Relaxed structures from a DFT study of interstitial Au in SrBi2Ta2O9 (Cmc21)

They can include metastable forms and reference structures, such as a clean host or a free molecule. Learned potentials proposed many of the starting structures, and made any amorphous part.

A periodic cell (AuBi36O162Sr18Ta36, atomic moments summing to 0.8 μB), relaxed in r2SCAN:
253
Lattice="12.5713 8.3291 0 12.5713 -8.3291 0 0 0 -16.6749" pbc="T T T"
Bi 7.539 -1.216 -16.305
Bi 17.576 -1.231 -16.298
Bi 5.031 1.567 -16.303
Bi 7.545 4.344 -16.307
Bi 17.57 4.331 -16.252
Bi 20.087 1.494 -16.234
O 10.463 -2.695 -15.508
O 14.678 -2.687 -15.52
O 2.113 0.093 -15.522
O 23.029 0.084 -15.513
O 10.461 2.858 -15.517
O 14.699 2.872 -15.512
O 10.89 -5.496 -15.398
O 14.253 -5.49 -15.399
O 10.874 0.057 -15.394
O 14.253 0.065 -15.381
O 10.877 5.61 -15.399
O 14.265 5.61 -15.388
O 6.31 -2.695 -15.095
O 18.846 -2.689 -15.104
O 6.273 0.092 -15.11
O 18.847 0.066 -15.079
O 6.309 2.866 -15.11
O 18.835 2.854 -15.057
O 12.575 -7.183 -14.076
O 12.568 -1.629 -14.07
O 8.623 -0.998 -14.103
O 16.514 -1.005 -14.104
O 3.951 1.784 -14.119
O 21.196 1.758 -14.094
O 12.572 3.92 -14.079
O 8.623 4.558 -14.104
O 16.517 4.556 -14.083
Ta 10.481 -6.92 -14.008
Ta 14.674 -6.921 -14.014
Sr 12.575 -4.142 -13.979
Ta 10.47 -1.367 -14.003
Ta 14.665 -1.366 -14.007
Sr 12.563 1.403 -13.984
Ta 10.471 4.18 -14.014
Ta 14.663 4.184 -14.002
Sr 12.572 6.957 -13.988
Bi 7.544 -4.339 -13.531
Bi 17.61 -4.335 -13.531
Bi 5.029 -1.555 -13.54
Bi 20.115 -1.564 -13.521
Bi 7.546 1.218 -13.532
Bi 17.586 1.221 -13.504
O 14.693 -2.85 -12.744
O 10.453 -2.846 -12.729
O 2.122 -0.074 -12.748
O 23.038 -0.073 -12.737
O 10.457 2.705 -12.736
O 14.688 2.697 -12.737
O 10.879 -5.594 -12.626
O 14.279 -5.596 -12.626
O 14.265 -0.051 -12.613
O 10.873 -0.046 -12.616
O 10.88 5.505 -12.623
O 14.259 5.499 -12.619
O 6.302 -2.867 -12.349
O 18.847 -2.862 -12.327
O 6.272 -0.091 -12.343
O 18.868 -0.09 -12.322
O 6.308 2.692 -12.333
O 18.841 2.692 -12.324
O 3.953 -1.794 -11.363
O 8.63 -4.559 -11.309
O 16.536 -4.531 -11.336
O 12.583 -3.907 -11.307
O 21.201 -1.767 -11.327
O 8.621 1.016 -11.333
O 16.519 1.003 -11.319
O 12.57 1.637 -11.3
O 12.586 7.188 -11.307
Sr 12.591 -6.95 -11.222
Ta 10.473 -4.173 -11.228
Ta 14.685 -4.168 -11.24
Ta 2.109 -1.399 -11.237
Sr 12.568 -1.39 -11.207
Ta 10.467 1.383 -11.229
Ta 14.669 1.381 -11.229
Sr 12.572 4.158 -11.208
Ta 10.483 6.933 -11.234
Bi 7.534 -1.215 -10.769
Bi 20.115 1.547 -10.759
Bi 5.015 1.57 -10.761
Bi 17.587 4.339 -10.793
Bi 7.554 4.352 -10.758
Bi 17.6 -1.211 -10.744
O 14.687 -2.697 -9.955
O 2.182 0.074 -9.976
O 23.065 0.071 -9.958
O 10.451 2.858 -9.956
O 14.68 2.854 -9.958
O 10.918 -5.497 -9.859
O 14.294 -5.5 -9.858
O 10.465 -2.7 -9.946
O 10.874 0.057 -9.84
O 14.269 0.056 -9.84
O 10.882 5.604 -9.848
O 14.275 5.61 -9.845
O 6.271 -2.67 -9.611
O 18.846 -2.692 -9.552
O 6.275 0.11 -9.587
O 18.811 2.836 -9.576
O 6.305 2.871 -9.555
O 18.877 0.08 -9.537
O 12.625 -7.224 -8.591
O 8.617 -0.992 -8.555
O 16.528 -1.004 -8.555
O 3.969 1.787 -8.581
O 21.243 1.779 -8.626
O 8.624 4.562 -8.555
O 16.518 4.553 -8.575
Ta 10.513 -6.915 -8.468
Sr 12.633 -4.134 -8.486
O 12.576 -1.618 -8.511
Ta 10.459 -1.361 -8.452
Ta 14.675 -1.361 -8.452
Ta 2.117 1.397 -8.465
O 12.573 3.928 -8.527
Ta 10.474 4.189 -8.451
Ta 14.673 4.183 -8.453
Sr 12.574 1.406 -8.432
Sr 12.578 6.945 -8.438
Bi 7.52 -4.36 -8.057
Bi 17.603 -4.306 -7.993
Bi 5.011 -1.583 -7.994
Bi 20.112 -1.551 -7.968
Bi 17.59 1.217 -7.972
Bi 7.494 1.273 -8.037
O 10.459 -2.836 -7.16
O 14.703 -2.84 -7.177
O 2.119 -0.072 -7.179
O 23.054 -0.047 -7.171
O 10.472 2.715 -7.178
O 14.704 2.708 -7.177
O 11.1 -5.614 -7.125
O 14.322 -5.606 -7.069
O 10.868 -0.041 -7.061
O 14.286 -0.037 -7.065
O 10.872 5.516 -7.065
O 14.265 5.5 -7.064
O 6.278 -2.884 -6.825
O 18.836 -2.843 -6.776
O 6.192 0.002 -6.834
O 6.3 2.734 -6.782
O 18.839 2.677 -6.79
O 18.864 -0.079 -6.747
O 8.857 -5.005 -6.241
O 16.548 -4.493 -5.752
O 12.611 -3.932 -5.802
O 3.938 -1.784 -5.818
O 21.194 -1.743 -5.781
O 16.527 1.004 -5.767
O 8.625 1.066 -5.762
O 12.582 1.647 -5.756
Sr 12.623 -6.977 -5.654
Ta 10.607 -4.214 -5.734
Ta 14.692 -4.17 -5.678
Sr 12.592 -1.38 -5.665
Ta 23.043 -1.386 -5.673
Ta 10.496 1.392 -5.671
Ta 14.686 1.387 -5.667
Ta 14.674 6.93 -5.673
O 12.578 7.179 -5.74
Sr 12.573 4.169 -5.646
Bi 17.568 -1.246 -5.178
Bi 7.49 -0.964 -5.238
Bi 20.017 1.502 -5.202
Bi 4.984 1.645 -5.185
Bi 7.539 4.348 -5.196
Bi 17.561 4.361 -5.184
Au 8.251 -3.588 -4.674
O 10.762 -2.684 -4.38
O 14.648 -2.696 -4.395
O 2.132 0.082 -4.399
O 23.032 0.08 -4.386
O 10.476 2.865 -4.398
O 14.695 2.859 -4.391
O 10.906 -5.515 -4.299
O 14.273 -5.49 -4.291
O 10.915 0.071 -4.29
O 14.274 0.059 -4.28
O 10.873 5.615 -4.283
O 14.28 5.609 -4.278
O 6.16 -2.549 -4.052
O 18.839 -2.679 -3.994
O 18.829 0.04 -3.958
O 6.221 0.211 -3.952
O 18.758 2.813 -3.953
O 6.282 2.926 -3.999
O 12.591 -7.182 -2.955
O 16.521 -1.027 -2.993
O 8.665 -0.904 -3.048
O 3.938 1.821 -2.995
O 12.576 3.93 -2.955
O 8.623 4.548 -2.997
O 16.514 4.566 -2.971
Ta 10.47 -6.92 -2.892
Ta 14.666 -6.921 -2.883
Sr 12.573 -4.126 -2.874
O 12.607 -1.577 -2.856
Ta 10.485 -1.371 -2.913
Ta 14.657 -1.372 -2.878
Sr 12.585 1.402 -2.854
O 21.193 1.751 -2.902
Ta 10.47 4.187 -2.891
Ta 14.671 4.183 -2.88
Sr 12.574 6.955 -2.866
Bi 17.596 -4.315 -2.407
Bi 5.007 -1.562 -2.378
Bi 20.096 -1.549 -2.41
Bi 7.545 1.248 -2.388
Bi 17.556 1.176 -2.399
Bi 7.536 -4.472 -2.172
O 14.711 -2.863 -1.619
O 10.402 -2.837 -1.614
O 2.14 -0.074 -1.617
O 23.064 -0.067 -1.613
O 10.458 2.709 -1.616
O 14.704 2.705 -1.606
O 10.882 -5.579 -1.512
O 14.267 -5.598 -1.494
O 10.879 -0.043 -1.503
O 14.323 -0.034 -1.487
O 10.875 5.509 -1.501
O 14.269 5.508 -1.494
O 6.276 -2.868 -1.173
O 18.848 -2.871 -1.208
O 6.293 -0.092 -1.207
O 18.849 -0.121 -1.198
O 6.287 2.7 -1.205
O 18.737 2.596 -1.074
O 16.525 -4.545 -0.183
O 12.562 -3.896 -0.195
O 3.944 -1.781 -0.159
O 21.195 -1.758 -0.206
O 8.622 1.013 -0.2
O 12.58 1.634 -0.178
O 12.577 7.188 -0.173
Sr 12.567 -6.95 -0.097
O 8.632 -4.574 -0.142
Ta 10.504 -4.161 -0.109
Ta 14.683 -4.172 -0.109
Sr 12.576 -1.37 -0.094
O 16.521 0.975 -0.142
Ta 10.474 1.372 -0.119
Ta 14.683 1.383 -0.095
Sr 12.569 4.157 -0.089
Ta 10.472 6.936 -0.113
Ta 14.67 6.933 -0.103

A periodic cell (AuBi16O72Sr8Ta16, charge +4, atomic moments summing to 0.9 μB), relaxed in r2SCAN with forces of up to 0.12 eV/Å left:
113
Lattice="0 0 -11.1166 0 11.1055 -5.5583 12.5713 -2.7764 0" pbc="T T T"
O 10.458 8.401 -15.487
O 1.74 8.41 -15.395
O 6.332 8.394 -15.104
O 8.627 4.568 -14.121
O 0.011 6.723 -14.084
Ta 10.49 4.195 -13.989
Ta 2.101 6.977 -14.039
Sr 12.562 6.973 -14.008
O 3.967 7.341 -14.011
Bi 7.728 6.689 -13.82
Bi 4.952 3.962 -13.497
Bi 5.089 9.541 -13.52
O 10.442 2.736 -12.706
O 2.124 5.494 -12.724
O 10.479 8.275 -12.709
O 1.629 2.723 -12.605
O 10.92 5.534 -12.631
O 1.735 8.251 -12.58
O 6.403 5.602 -12.358
O 6.627 8.407 -12.379
O 6.287 2.76 -12.282
O 8.575 1.064 -11.281
O 12.541 1.629 -11.306
O 3.901 3.782 -11.345
O 8.693 6.455 -11.345
O 3.923 9.31 -11.339
Ta 2.017 9.837 -11.259
O 0.046 9.987 -11.267
Sr 12.515 -1.392 -11.191
Ta 10.447 1.38 -11.215
Ta 2.029 4.123 -11.248
Sr 12.525 4.151 -11.216
Ta 10.464 6.933 -11.223
Au 6.382 7.053 -10.958
Bi 3.647 7.158 -10.938
Bi 7.553 -1.174 -10.718
Bi 4.975 1.577 -10.713
Bi 7.634 4.146 -10.719
O 2.146 0.121 -9.97
O 2.064 5.637 -9.971
O 10.468 2.853 -9.928
O 1.777 8.329 -9.921
O 10.45 8.401 -9.942
O 10.85 0.05 -9.841
O 1.661 2.844 -9.833
O 10.899 5.598 -9.829
O 6.386 5.592 -9.611
O 6.588 8.449 -9.573
O 6.23 0.084 -9.509
O 6.315 2.83 -9.511
O 3.876 7.291 -8.739
O 8.603 -0.989 -8.564
O 0.002 1.17 -8.507
Ta 2.07 1.456 -8.454
O 3.932 1.847 -8.547
O 8.599 4.463 -8.521
O 0.025 6.715 -8.5
Ta 10.444 -1.36 -8.433
Sr 12.526 1.395 -8.425
Ta 10.448 4.196 -8.441
Sr 12.556 6.963 -8.415
Ta 1.996 6.939 -8.331
Bi 7.502 1.266 -8.024
Bi 4.964 3.997 -7.931
Bi 5.048 9.548 -7.918
Bi 7.632 6.733 -7.832
O 2.135 -0.082 -7.225
O 2.142 5.452 -7.172
O 10.429 8.278 -7.165
O 10.835 -0.024 -7.055
O 10.475 2.723 -7.148
O 10.856 5.524 -7.066
O 1.688 2.729 -7.04
O 1.706 8.291 -7.037
O 6.262 2.69 -6.753
O 6.268 5.444 -6.751
O 6.307 8.207 -6.777
O 6.259 -0.019 -6.737
O 3.944 3.78 -5.796
O 3.966 9.375 -5.84
Sr 12.522 -1.353 -5.655
O 8.611 1.005 -5.663
Ta 10.511 1.404 -5.656
O 0.005 4.423 -5.734
O 8.617 6.57 -5.738
Ta 10.488 6.947 -5.657
Ta 2.119 9.761 -5.653
O 0.007 9.968 -5.735
Ta 2.087 4.141 -5.633
Sr 12.537 4.187 -5.609
Bi 4.981 1.587 -5.192
Bi 7.51 4.227 -5.229
Bi 5.055 7.093 -5.176
Bi 7.587 -0.96 -5.149
O 2.157 0.128 -4.402
O 10.481 2.855 -4.368
O 2.138 5.644 -4.4
O 10.897 0.057 -4.292
O 1.685 2.838 -4.264
O 10.867 5.616 -4.279
O 6.219 0.14 -3.952
O 6.25 2.88 -3.978
O 6.319 5.636 -4.03
O 8.631 -0.909 -3.085
O 12.557 -1.623 -2.959
Ta 10.487 -1.364 -2.897
Ta 2.08 1.424 -2.865
Sr 12.535 1.425 -2.858
O 3.921 1.897 -2.905
Bi 7.515 1.265 -2.368
O 2.111 -0.083 -1.648
O 10.82 -0.034 -1.501
O 6.245 -0.07 -1.199

A periodic cell (AuBi16O72Sr8Ta16, charge +5), relaxed in r2SCAN with forces of up to 0.24 eV/Å left:
113
Lattice="0 0 -11.1166 0 11.1055 -5.5583 12.5713 -2.7764 0" pbc="T T T"
O 1.833 8.34 -15.454
O 10.425 8.236 -15.337
O 6.354 8.387 -15.178
Ta 10.472 4.109 -14.069
O 8.602 4.439 -14.113
O 0.007 6.774 -14.084
O 4.015 7.266 -14.096
Sr 0.083 9.691 -14.106
Ta 2.146 6.962 -14.02
Bi 5.031 9.535 -13.717
Bi 7.528 6.83 -13.63
Bi 5.013 4.018 -13.483
O 1.68 2.746 -12.659
O 2.079 5.507 -12.708
O 10.804 5.609 -12.741
O 10.507 2.848 -12.568
O 1.753 8.323 -12.649
O 6.322 8.305 -12.452
O 10.459 8.412 -12.533
O 6.348 2.7 -12.345
O 6.324 5.51 -12.28
O 3.973 3.781 -11.377
O 8.632 0.989 -11.328
Sr 0.089 6.891 -11.285
Ta 10.671 6.861 -11.347
O 4.053 9.316 -11.309
Sr 0.071 1.367 -11.198
Ta 10.48 1.425 -11.176
O 12.565 1.614 -11.215
Ta 2.11 4.138 -11.241
O 12.567 7.198 -11.243
Ta 2.234 9.691 -11.236
O 8.631 6.675 -11.062
Bi 5.106 7.148 -10.86
Bi 7.656 -1.146 -10.794
Bi 4.995 1.553 -10.822
Bi 7.56 4.36 -10.772
O 10.906 5.462 -9.966
O 10.864 -0.055 -9.918
O 2.192 0.013 -9.933
O 1.76 2.782 -9.877
O 2.133 5.585 -9.928
O 1.731 8.343 -9.892
O 10.351 2.739 -9.769
O 6.284 0.104 -9.654
O 10.443 8.16 -9.707
O 6.47 8.431 -9.709
O 6.275 2.896 -9.605
Au 8.458 8.118 -9.639
O 6.33 5.689 -9.472
O 8.62 -0.989 -8.557
O 3.985 1.772 -8.565
O 4.014 7.333 -8.616
Ta 10.466 -1.379 -8.471
O 0.034 1.124 -8.526
Ta 2.112 1.371 -8.465
Sr 0.055 4.157 -8.491
Ta 10.606 4.218 -8.452
O 0.001 6.693 -8.519
Ta 2.191 6.962 -8.488
Sr 0.095 9.732 -8.483
O 8.637 4.685 -8.421
Bi 7.488 1.41 -8.201
Bi 4.855 3.874 -7.961
Bi 5.149 9.492 -8.028
Bi 7.464 6.369 -7.738
O 2.138 5.513 -7.151
O 10.952 5.63 -7.161
O 2.138 -0.059 -7.129
O 10.901 0.031 -7.147
O 1.744 2.749 -7.105
O 1.739 8.302 -7.112
O 6.18 0.032 -6.996
O 10.518 2.856 -7.025
O 10.654 8.435 -6.97
O 6.384 8.057 -6.916
O 6.251 2.661 -6.822
O 6.138 5.306 -6.607
O 8.654 6.576 -5.997
O 8.606 1.102 -5.913
O 4.051 9.347 -5.894
O 3.961 3.749 -5.78
Sr 0.049 1.411 -5.733
Ta 10.512 1.369 -5.742
Ta 2.105 4.158 -5.689
O 0.009 4.361 -5.7
Sr 0.063 6.936 -5.691
Ta 10.592 6.946 -5.691
Ta 2.204 9.689 -5.722
Bi 7.538 -0.832 -5.646
O 0.026 9.9 -5.633
Bi 4.968 1.588 -5.226
Bi 5.028 7.041 -5.169
Bi 7.567 4.183 -5.072
O 10.757 -0.074 -4.379
O 2.178 0.027 -4.354
O 10.788 5.485 -4.39
O 2.115 5.584 -4.356
O 10.472 2.678 -4.256
O 1.75 2.785 -4.312
O 6.336 0.132 -4.137
O 6.281 2.836 -3.973
O 6.326 5.654 -3.963
O 12.566 -1.62 -3.05
O 8.652 -1.363 -2.894
Ta 2.174 1.422 -2.91
O 4.005 1.787 -2.924
Sr 0.062 4.233 -2.931
Ta 10.657 -1.288 -2.816
Bi 7.513 1.256 -2.446
O 2.054 -0.037 -1.592
O 10.88 0.103 -1.587
O 6.312 -0.124 -1.291

A periodic cell (AuBi36O162Sr18Ta36, charge +5), relaxed in r2SCAN:
253
Lattice="12.5713 8.3291 0 12.5713 -8.3291 0 0 0 -16.6749" pbc="T T T"
Bi 7.551 -1.17 -16.357
Bi 17.565 -1.22 -16.372
Bi 17.517 4.368 -16.386
Bi 5.008 1.559 -16.284
Bi 20.105 1.602 -16.348
Bi 7.526 4.323 -16.292
O 14.698 -2.719 -15.488
O 2.111 0.048 -15.466
O 10.441 2.776 -15.461
O 14.678 2.84 -15.48
O 10.826 -5.554 -15.41
O 14.272 -5.525 -15.386
O 10.444 -2.76 -15.435
O 10.875 0.008 -15.418
O 14.277 0.039 -15.398
O 23.014 -0.009 -15.397
O 10.862 5.547 -15.42
O 14.253 5.586 -15.407
O 18.812 2.905 -15.205
O 6.241 -2.674 -15.144
O 18.815 -2.67 -15.086
O 6.274 0.073 -15.094
O 18.854 0.07 -15.136
O 6.282 2.862 -15.084
O 12.575 -1.627 -14.079
O 8.606 -1.011 -14.089
O 16.506 -0.969 -14.07
Ta 10.44 4.116 -14.063
O 8.604 4.533 -14.123
O 16.502 4.59 -14.127
Sr 12.586 6.96 -14.073
O 12.56 -7.173 -14.036
Ta 14.657 -6.925 -13.996
Sr 12.549 -4.159 -14.003
Ta 10.465 -1.354 -14.005
Ta 14.646 -1.378 -14.002
Sr 12.574 1.401 -13.996
Ta 22.991 1.413 -13.991
O 3.946 1.781 -14.041
O 21.144 1.764 -14.041
O 12.549 3.943 -14.033
Ta 14.673 4.189 -14.008
Bi 7.441 -4.111 -13.788
Bi 17.485 1.177 -13.668
Bi 5.017 -1.462 -13.592
Bi 20.03 -1.499 -13.643
Bi 17.596 -4.34 -13.526
Bi 7.579 1.222 -13.529
O 10.502 -2.783 -12.663
O 14.646 -2.837 -12.699
O 2.067 -0.052 -12.677
O 14.678 2.73 -12.697
O 10.446 2.754 -12.666
O 10.801 5.534 -12.654
O 10.841 -5.567 -12.627
O 14.266 -5.574 -12.613
O 10.867 -0.009 -12.641
O 14.242 -0.031 -12.624
O 22.999 0 -12.602
O 14.257 5.548 -12.61
O 18.698 2.887 -12.539
O 6.295 -2.754 -12.396
O 18.83 -0.009 -12.429
O 18.859 -2.816 -12.286
O 6.24 -0.001 -12.319
O 6.352 2.747 -12.297
O 8.579 -4.431 -11.422
O 8.609 0.998 -11.357
Sr 12.584 -6.894 -11.265
O 16.545 -4.505 -11.334
O 3.987 -1.688 -11.276
O 16.52 0.948 -11.345
O 12.549 1.628 -11.255
Sr 12.61 4.098 -11.252
Ta 10.618 6.844 -11.314
Ta 14.711 -4.183 -11.23
Ta 10.489 -4.142 -11.241
O 12.525 -3.981 -11.223
Ta 2.154 -1.399 -11.222
Sr 12.563 -1.402 -11.213
Ta 10.461 1.374 -11.211
Ta 14.67 1.36 -11.228
Bi 20.074 1.999 -11.233
O 12.514 7.229 -11.22
O 21.155 -1.619 -11.051
Bi 7.567 -1.198 -10.754
Bi 17.607 -1.156 -10.831
Bi 5.096 1.522 -10.81
Bi 7.482 4.303 -10.766
Bi 17.575 4.432 -10.796
O 10.717 -5.563 -9.854
O 10.443 -2.753 -9.882
O 14.645 -2.723 -9.938
O 2.092 0.044 -9.906
O 10.849 0.018 -9.852
O 10.355 2.815 -9.878
O 14.673 2.834 -9.934
O 10.886 5.522 -9.887
O 14.256 5.582 -9.86
O 14.323 -5.524 -9.83
O 22.958 -0.091 -9.774
O 14.263 0.036 -9.849
O 18.976 0.093 -9.665
O 18.878 2.936 -9.708
O 6.324 -2.675 -9.553
Au 20.969 -0.182 -9.642
O 6.297 2.87 -9.559
O 18.862 -2.646 -9.454
O 6.275 0.09 -9.548
O 12.522 -7.186 -8.632
O 8.61 -1.014 -8.558
O 16.527 -0.984 -8.629
O 16.536 4.536 -8.578
Sr 12.599 -4.098 -8.463
O 12.565 -1.611 -8.497
Ta 14.69 -1.38 -8.459
O 12.535 3.903 -8.51
Ta 14.71 4.175 -8.457
Ta 10.617 -6.858 -8.355
Ta 10.464 -1.376 -8.431
Ta 2.114 1.393 -8.44
Sr 12.582 1.364 -8.433
O 21.178 1.428 -8.442
O 3.96 1.69 -8.414
Ta 10.553 4.17 -8.433
O 8.622 4.695 -8.395
Sr 12.605 6.936 -8.437
Bi 7.471 -4.339 -7.989
Bi 5.063 -1.549 -7.99
Bi 17.46 -4.539 -7.895
Bi 17.624 1.125 -7.934
Bi 7.56 1.174 -7.932
Bi 19.973 -1.976 -7.717
O 14.704 -2.866 -7.175
O 14.68 2.72 -7.167
O 14.178 -5.62 -7.081
O 10.893 -5.532 -7.064
O 10.453 -2.808 -7.098
O 1.978 -0.069 -7.141
O 14.291 -0.056 -7.071
O 10.855 -0.018 -7.068
O 23.199 0.014 -7.056
O 10.454 2.746 -7.107
O 10.93 5.544 -7.082
O 14.267 5.509 -7.069
O 18.907 -0.304 -6.884
O 6.295 -2.926 -6.804
O 6.309 -0.17 -6.758
O 18.848 2.614 -6.803
O 6.246 2.553 -6.744
O 18.706 -3.103 -6.586
O 21.19 -1.751 -5.992
O 16.559 0.991 -5.885
O 16.454 -4.699 -5.808
O 3.969 -1.739 -5.767
O 8.621 -4.58 -5.748
Ta 14.621 -4.187 -5.662
O 12.57 -3.906 -5.7
Sr 12.583 -1.379 -5.667
O 8.615 1.008 -5.739
Ta 10.469 1.367 -5.655
Ta 14.689 1.366 -5.683
O 12.599 1.605 -5.722
Ta 10.549 6.933 -5.667
Ta 14.704 6.911 -5.66
Sr 12.592 -6.974 -5.585
Ta 10.45 -4.144 -5.617
Sr 12.586 4.135 -5.635
O 12.536 7.134 -5.617
Bi 7.563 -1.236 -5.164
Bi 4.979 1.464 -5.166
Bi 17.59 4.309 -5.174
Bi 20.173 1.573 -5.141
Bi 17.55 -1.294 -5.018
Bi 7.522 4.157 -5.007
O 14.746 -2.724 -4.395
O 2.114 0.063 -4.381
O 14.714 2.828 -4.385
O 10.87 -5.535 -4.297
O 14.25 -5.516 -4.261
O 10.428 -2.737 -4.313
O 10.875 0.012 -4.289
O 14.343 0.039 -4.289
O 22.942 0.004 -4.32
O 10.466 2.799 -4.331
O 10.752 5.558 -4.298
O 14.298 5.585 -4.286
O 6.294 -2.7 -4.002
O 6.279 0.048 -3.967
O 18.868 0.086 -3.998
O 6.235 2.795 -3.951
O 18.844 2.865 -4.005
O 18.858 -2.725 -3.92
O 12.532 -7.212 -2.959
O 12.604 -1.639 -2.985
O 16.542 -1.064 -2.97
O 21.179 1.79 -3.022
O 12.564 3.946 -2.967
O 16.537 4.525 -2.989
Ta 14.66 -6.934 -2.874
Sr 12.555 -4.165 -2.855
Ta 10.468 -1.363 -2.871
Ta 14.649 -1.394 -2.877
O 8.625 -1.001 -2.93
Sr 12.601 1.403 -2.896
Ta 23.036 1.392 -2.872
O 3.936 1.747 -2.942
Ta 10.465 4.162 -2.868
Ta 14.686 4.169 -2.888
O 8.58 4.439 -2.921
Sr 12.567 6.92 -2.86
Bi 7.535 -4.315 -2.431
Bi 5.022 -1.555 -2.431
Bi 7.529 1.21 -2.396
Bi 17.604 1.231 -2.423
Bi 17.534 -4.368 -2.326
Bi 20.112 -1.583 -2.344
O 14.673 -2.867 -1.598
O 2.076 -0.079 -1.594
O 10.484 2.725 -1.551
O 14.675 2.703 -1.601
O 10.849 -5.574 -1.513
O 14.242 -5.615 -1.491
O 10.49 -2.802 -1.545
O 14.292 -0.056 -1.5
O 10.928 -0.03 -1.519
O 22.995 -0.022 -1.524
O 10.843 5.529 -1.517
O 14.285 5.499 -1.502
O 18.845 2.677 -1.257
O 6.278 -2.869 -1.227
O 18.798 -2.859 -1.153
O 6.251 -0.088 -1.201
O 18.86 -0.093 -1.215
O 6.285 2.676 -1.175
O 16.506 -4.575 -0.205
O 8.596 -4.538 -0.195
O 3.948 -1.767 -0.193
O 21.168 -1.784 -0.179
O 8.635 0.948 -0.226
O 16.531 1.008 -0.184
O 12.577 1.621 -0.151
Sr 12.543 -6.961 -0.084
Ta 10.452 -4.179 -0.098
Ta 14.644 -4.191 -0.095
O 12.566 -3.947 -0.132
Sr 12.582 -1.416 -0.083
Ta 10.494 1.339 -0.133
Ta 14.673 1.372 -0.102
Sr 12.576 4.149 -0.109
Ta 10.453 6.919 -0.09
Ta 14.666 6.926 -0.11
O 12.554 7.17 -0.149

A periodic cell (AuBi16O72Sr8Ta16, charge -1), relaxed in r2SCAN with forces of up to 0.39 eV/Å left:
113
Lattice="0 0 -11.1166 0 11.1055 -5.5583 12.5713 -2.7764 0" pbc="T T T"
O 10.497 8.447 -15.53
O 1.705 8.341 -15.413
O 6.324 8.418 -15.136
O 8.613 4.548 -14.091
O 3.966 7.304 -14.102
O 12.551 3.916 -14.027
Ta 10.478 4.178 -14.003
Ta 2.135 6.955 -14.007
Sr 0.017 9.723 -13.998
Bi 7.559 6.757 -13.554
Bi 5.113 9.618 -13.606
Bi 4.992 3.98 -13.52
O 10.443 8.231 -12.761
O 10.384 2.688 -12.745
O 2.134 5.528 -12.659
O 10.833 5.506 -12.628
O 1.711 8.313 -12.65
O 6.397 8.318 -12.412
O 6.31 2.707 -12.328
O 6.24 5.499 -12.313
O 3.802 3.446 -11.626
O 12.497 1.556 -11.498
O 8.618 1.022 -11.26
Ta 1.946 4.133 -11.259
Sr 12.517 4.181 -11.273
O 8.615 6.564 -11.349
O 12.546 7.164 -11.3
O 3.965 9.397 -11.314
Sr 12.554 -1.441 -11.224
Ta 10.474 1.371 -11.225
Ta 10.463 6.936 -11.23
Ta 2.115 9.692 -11.233
Bi 7.568 -1.205 -10.769
Bi 5.065 1.567 -10.793
Bi 5.188 7.267 -10.824
Bi 7.592 4.384 -10.718
O 10.552 2.851 -9.95
O 10.399 8.42 -9.989
O 2.086 0.03 -9.902
O 1.617 2.78 -9.87
O 1.382 5.601 -9.915
O 1.687 8.314 -9.89
O 10.907 0.068 -9.826
Au 3.857 5.065 -9.753
O 10.843 5.605 -9.836
O 6.339 2.858 -9.557
O 6.435 5.791 -9.557
O 6.304 0.044 -9.506
O 6.388 8.511 -9.483
O 8.613 4.53 -8.563
O 12.565 -1.646 -8.473
O 8.652 -0.99 -8.537
Ta 2.102 1.399 -8.462
O 3.946 1.772 -8.503
Ta 2.139 6.904 -8.513
Ta 10.507 -1.375 -8.441
Sr 12.546 1.445 -8.394
Ta 10.483 4.175 -8.428
O 3.918 7.611 -8.436
Sr 0.012 9.665 -8.418
O 12.501 4.068 -8.293
Bi 7.644 1.147 -7.964
Bi 7.597 6.81 -7.955
Bi 5.017 9.556 -7.96
Bi 5.19 3.854 -7.76
O 10.395 2.65 -7.199
O 10.416 8.21 -7.196
O 2.088 -0.027 -7.118
O 1.692 2.769 -7.083
O 2.069 5.541 -7.104
O 1.737 8.302 -7.077
O 10.887 -0.071 -7.036
O 10.72 5.502 -7.008
O 6.311 -0.091 -6.768
O 6.319 8.269 -6.769
O 6.343 5.515 -6.72
O 6.502 2.582 -6.606
O 8.654 0.944 -5.755
Sr 0.015 1.353 -5.662
Ta 10.495 1.373 -5.663
O 12.555 1.648 -5.728
O 3.957 3.809 -5.74
Ta 2.103 4.147 -5.68
Sr 0.02 6.963 -5.68
O 12.559 7.147 -5.746
O 3.973 9.382 -5.742
Ta 2.116 9.671 -5.696
O 8.594 6.625 -5.598
Ta 10.445 6.931 -5.645
Bi 7.651 -1.175 -5.156
Bi 5.079 7.103 -5.227
Bi 5.114 1.503 -5.149
Bi 7.601 4.354 -5.113
O 10.44 2.862 -4.406
O 2.068 0.008 -4.34
O 10.883 0.045 -4.272
O 1.678 2.785 -4.318
O 2.085 5.567 -4.323
O 10.879 5.604 -4.263
O 6.358 0.138 -3.989
O 6.274 5.656 -3.988
O 6.332 2.867 -3.942
O 12.53 -1.683 -2.974
O 8.628 -0.987 -3.006
O 3.932 1.742 -3.006
Ta 10.479 -1.395 -2.883
Ta 2.088 1.395 -2.895
Sr 12.552 1.399 -2.922
Bi 7.58 1.26 -2.376
O 2.097 -0.034 -1.564
O 1.578 2.722 -1.567
O 10.794 -0.104 -1.48
O 6.319 -0.041 -1.17
